(100)-oriented tetragonal PbLa$_2$Se$_4$ surface (space group I-42d) / r²SCAN (remark: may be polar) / specific surface energy: 0.62 J/m2
AgO (space group P2/c), (001) surface / r²SCAN / specific surface energy: 0.71 J/m2
AuGaTe2 (space group Ibam), temperature: 600, bands: hse06, carriers: electrons, doping: 19 / strained cells' levels (r2SCAN, without spin-orbit coupling) / deformation potential Ξ of the conduction band: 1.7 eV
triclinic Y$_3$CuO$_6$ (space group P-1) / r2SCAN+U / elastic shear modulus: 68 GPa / Young's modulus (Y): 178 GPa
monoclinic ordered Ca$_3$Al$_2$Sb$_{3.5}$As$_{0.5}$ (space group Pm) / r²SCAN / formation energy from the elements: -0.89 eV/atom
GaSe (space group P-6m2) / a fit to the RPA's screening (on r2SCAN's bands) / inverse screening length: 1.20 Å⁻¹
3R-tungsten disulphide / rev-vdW-DF2 / formation energy from the elements: -0.89 eV/atom [measured: WS2 (P63/mmc): formation enthalpy = -259.4 kJ/mol (thermochemical tables)]
Ag2Mg5Cd3I18 (space group P1) / r2SCAN+rVV10 / formation energy from the elements: -0.91 eV/atom
Rb3MoN3 (space group C2/m) / HSE / theoretical E$_g$: 2.38 eV
orthorhombic NdCrB$_4$ (space group Pbam) / r²SCAN / mass per unit volume: 6.29 g/cm3 / energy relative to competing phases: -27 meV/atom / density of states at the Fermi energy: 0.05 per eV per atom
uvarovite (Ca$_3$Cr$_2$Si$_3$O$_{12}$) / r²SCAN / atomic volume: 10.8 Å³/atom [measured: volume = 10.79 Å³/atom (diffraction)]
trigonal Hf$_3$TeSe$_5$ (space group P31m) / r2SCAN+rVV10 / m$_h$* along the heaviest direction: 2.01 m0 / splitting between the top two valence bands at the VBM: 0.00 eV / closest approach in energy of the top valence band to the next lower band around the VBM: 0.00 eV / splitting between the spin-up and spin-down valence band maxima: 0.00 eV